(100) Pb2CdS3 surface (Immm), 8.0 Å film / HSE06@PBE / computed band gap E_g 2.02 eV
(100) Cd4SSe2Te surface (I-42m), 9.2 Å film / DFT-HSE06 (remark: doubtful: the cell's symmetry or starting geometry may have kept it from a lower structure) / computed band gap E_g 1.03 eV
(001) Sc3GeS2 surface (Immm), 5.6 Å film / DFT-HSE06 / computed band gap E_g 0.00 eV
MgCd2HgTe4, slab model of the (11-20) surface, about 9 Å thick / DFT-HSE06 / computed band gap E_g 2.12 eV
Zr2Ir2GaAl (Amm2) / SOGGA / computed band gap E_g 0.00 eV
(100) RbAgH2Br4 surface (I222), 9.2 Å film / HISS / computed band gap E_g 4.01 eV
Cd4SnS5 (I4/mmm) / SOGGA / computed band gap E_g 0.00 eV
NaAgZnCdIn2S6 (Pm) / vdW-DF-C09 / computed band gap E_g 0.50 eV
LiTaCoAl (F-43m) / HISS / computed band gap E_g 1.62 eV
MnPt3O8 (R-3m), atomically thin sheet, 2 layers / r2SCAN+rVV10 (remark: not the ground state) / computed band gap E_g 1.61 eV
(100) BaGa3Al surface (I4mm), 11.4 Å film / DFT-HSE06 / computed band gap E_g 0.00 eV
BaMg, slab model of the (101) surface, about 12 Å thick, with La for the outermost Ba / DFT-r2SCAN / computed band gap E_g 0.00 eV
Ta2Pt4Ni3, (001) film, about 8 Å thick (on the ordered crystal's own axes), with Ru for the outermost Ni / DFT-r2SCAN / computed band gap E_g 0.00 eV
Y5InSe4 (I4/m), (001) surface, 8.7 Å film / DFT-PBEsol / computed band gap E_g 0.00 eV
HfPt2S2Se4 (C2/m) / r2SCAN+D3(BJ) / computed band gap E_g 0.85 eV
(100) Au8Al surface (C2/m), 4.4 Å film / DFT-HSE06 / computed band gap E_g 0.00 eV
W2Pd3Pt3 (C222) / HSE03 / computed band gap E_g 0.00 eV
(001) AgAl surface (P2_1/m), 13.3 Å film / HSEsol / computed band gap E_g 0.00 eV
NbW2Mo (F-43m), (110) surface, 11.2 Å film / DFT-HSE06 / computed band gap E_g 0.00 eV
CaGa2B2O7 (R-3c) / DFT-HSE06 / computed band gap E_g 5.79 eV
Ga6NSbP2As2 (Pm) / DFT-HSE06 / computed band gap E_g 0.00 eV
FePtCu (Imm2) / PBEsol+DMFT / computed band gap E_g 0.00 eV
Mg2HgZnS4 (P3m1), (11-20) surface, 9.9 Å film / PBEsol+D3(BJ) / computed band gap E_g 2.02 eV
(010) MgSc5Se6 surface (C2/m), 11.5 Å film / r2SCAN+D3(BJ)-ATM / computed band gap E_g 0.00 eV
Lu2Sc2Cu4O4SeS3 (I4mm) / DFT-PBEsol / computed band gap E_g 1.38 eV
PtAg2 (P-3m1) / HISS / computed band gap E_g 0.00 eV
YTe2, slab model of the (100) surface, about 11 Å thick, with S for the outermost Te / DFT-PBEsol / computed band gap E_g 0.00 eV
(001) CaNiSi2 surface (Cmcm), 7.8 Å film / DFT-HSE06 / computed band gap E_g 0.00 eV
PbSbO2I (Cmcm) / HISS / computed band gap E_g 2.85 eV; vs expt.: PbSbO2I (alloy, I4/mmm): band gap = 2.48 eV (UV/Vis diffuse reflectance)
double perovskite In2MnNiO6 / HSEsol / computed band gap E_g 2.87 eV
Heusler YAg2In / MVS / computed band gap E_g 0.00 eV
CoPd2Cu3Sn2 (Pmmm) / HISS / computed band gap E_g 0.00 eV